Volume: calculated and measured

Ho5Co4Si14 (P21/c). Calculations give 15.92 Å³/atom with DFT (r2SCAN). In the lab it is 16.06 Å³/atom (diffraction).

C6H10F6N2Si (P2/c). Calculations give 9.419 Å³/atom with HSE06+D3, 8.716 Å³/atom with DFT-LDA, 9.111 Å³/atom with PET-MAD-S 1.6+D3(BJ) (machine-learned potential), 9.366 Å³/atom with rVV10, 8.999 Å³/atom with r²SCAN+rVV10 and 9.094 Å³/atom with r²SCAN+D3(BJ). Experiment gives 9.40 Å³/atom (100 K, diffraction).

Li6CoCl8 (Fm-3m). Calculations give 18.12 Å³/atom with DFT (PBE), 16.34 Å³/atom with DFT-LDA, 17.36 Å³/atom with DFT (PBEsol), 17.85 Å³/atom with r²SCAN+U, 18.16 Å³/atom with PET-OMat-S (machine-learned potential), 18.25 Å³/atom with SevenNet-0 (machine-learned potential), 18.49 Å³/atom with MACE-MPA-0 (machine-learned potential) and 17.78 Å³/atom with DFT (r2SCAN). In the lab it is 17.99 Å³/atom (diffraction).

C6H8K2O8 (P21/c). Calculations give 9.36 Å³/atom with r²SCAN+rVV10. Measurements give 9.80 Å³/atom (297 K, diffraction).